Computed values

1. tetragonal NaAgSe (P4/nmm): PET-MAD-S 1.6+D3(BJ) (machine-learned potential) bulk modulus 41 GPa
2. tetragonal Li2PbPSb (P4mm), with the lattice vectors of Li2PbPAs: DFT-PBEsol (remark: doubtful) density of states within about 0.2 eV of the Fermi level 0.387 states/eV per atom
3. rhombohedral Mn3Co4 (R-3m), (0001) in-plane biaxial strain of -1%: DFT (LDA) strain normal to the (0001) plane 0.474 %
4. monoclinic AlTaO4 (C2/m): DFT (LDA) (remark: doubtful: it includes the strain energy of another functional's geometry) energy of formation -3.34 eV/atom
5. trigonal Ta2NbMoCo8 (P3m1): PET-OMat-S (machine-learned potential) shear modulus (Hill average) 99.55 GPa, Young's modulus (Hill average) 257.2 GPa, elastic constant C11 369.1 GPa, elastic constant C12 135.5 GPa, elastic constant C13 126.1 GPa, elastic constant C33 340.2 GPa
6. TiV2NbS8 (Pm): DFT-PBEsol density 3.826 g/cm³, mean distance to the nearest neighbour 2.280 Å, lattice constant a 4.757 Å, lattice constant b 4.719 Å, lattice constant c 9.652 Å, β of the conventional cell 91.25 °
7. cubic CsCaHfNbO6 (F-43m): DFT-PBEsol (remark: without LO-TO splitting) top optical phonon 833 cm-1
8. hexagonal VSSe (P-6m2), (0001) in-plane biaxial strain of +1%: r2SCAN+rVV10 calculated band gap 0.00 eV
9. monoclinic Ga4P3Sb (Cm): PET-OMat-S (machine-learned potential) energy of formation -0.30 eV/atom
10. trigonal Sn5Si (P-3m1): PW91 (remark: doubtful: so small a gap may close between the k-points) calculated band gap 0.05 eV
11. rhombohedral SnSc2Te4 (R-3m): DFT-HSE06 calculated band gap 0.82 eV
12. hexagonal NbWC2 (P-6m2): DFT-r2SCAN volume 12.7 Å³/atom
13. KAs4O6Cl (P6/mmm): DFT-PBEsol (remark: doubtful: it includes the strain energy of another functional's geometry) energy of formation -1.35 eV/atom
14. Ti2CuAl (P4/mmm), +3.6% shear strain between [001] and [110]: DFT-r2SCAN calculated band gap 0.00 eV
15. tetragonal ZrTaC2 (P4/mmm), under +2.25% shear between [001] and [110]: DFT-PBEsol density of states within about 0.2 eV of the Fermi level 0.283 states/eV per atom, mean Fermi velocity 7.416 10⁵ m/s, energy relative to the unstrained cell 3.233 meV/atom, shear stress 3.973 GPa
16. orthorhombic MnFe2Co3Ni6 (Pmm2): DFT-PBEsol net moment 1.35 μB/atom
17. tetragonal TiNbO4 (P-4m2), 2.5 GPa: DFT-PBE change in volume -1.761 %
18. trigonal ZnMg2SnO5 (P3m1): rev-vdW-DF2 energy of formation -2.03 eV/atom
19. Mo2CoNiSi2 (R-3m), +2% biaxial strain in the (0001) plane, other dimensions held: DFT-PBEsol density of states within about 0.2 eV of the Fermi level 0.650 states/eV per atom, energy relative to the unstrained cell 14.75 meV/atom, mean in-plane stress, positive in tension 8.266 GPa
20. PbGeCSe (R3m): rev-vdW-DF2 volume 20.0 Å³/atom
21. trigonal CdF2 (P3121): DFT-PBEsol energy of formation -1.98 eV/atom; vs measured: CdF2 (C1 (fluorite), Fm-3m): formation enthalpy = -700.4 kJ/mol (298.15 K)
22. InTe, two-dimensional (2D) nanosheet, both in-plane lattice constants changed by +1%: DFT-PBE lowest optical phonon at the zone centre (negative if imaginary) 31.09 cm⁻¹
23. wurtzite InAs: DFT-PBEsol shear modulus (Hill average) 25.95 GPa, Young's modulus (Hill average) 67.56 GPa, elastic constant C11 94.22 GPa, elastic constant C12 42.87 GPa, elastic constant C13 31.59 GPa, elastic constant C33 110.3 GPa; vs measured: InAs (F-43m): shear modulus = 28 GPa, Young's modulus = 74 GPa
24. trigonal Si3C2Ge (P3m1): PET-OMAD-S (machine-learned potential) elastic constant C44 46.75 GPa
25. PbCdO2 (P4/mmm): rVV10 density of states at the Fermi level 0.096 states/eV per atom
26. rhombohedral Sc3BiO6 (R32), R3-ordered, unlike-pair fraction 38%: DFT-PBEsol hole mass (harmonic mean over directions) 6.668 m_e, energy relative to the R3 order with 50% unlike pairs 3.504 meV/atom
27. Y3Sc4N7 (C2/m), C2/m order with 48% unlike pairs: PET-OMAD-S (machine-learned potential) bulk modulus 176 GPa
28. PtSn4-type IrSn4, (001) in-plane biaxial strain of +0.75%: MACE-MPA-0 (machine-learned potential) volume 23.8 Å³/atom; vs measured: unstrained IrSn4 (I41/acd): volume = 22.66 Å³/atom (diffraction)
29. 1T-PtS2: DFT-r2SCAN calculated band gap 0.78 eV; vs measured: band gap = 0.95 eV
30. tetragonal RbScNb2O6 (I-42m), with the lattice vectors of RbScRu2O6: DFT-PBE calculated band gap 0.00 eV
31. Ni3Cu5 (P2/m), -1.5% biaxial strain in the (010) plane: DFT-PBE volume 11.3 Å³/atom
32. orthorhombic GeF2 (Pnma): DFT-PBEsol (remark: without LO-TO splitting) top optical phonon 510 cm-1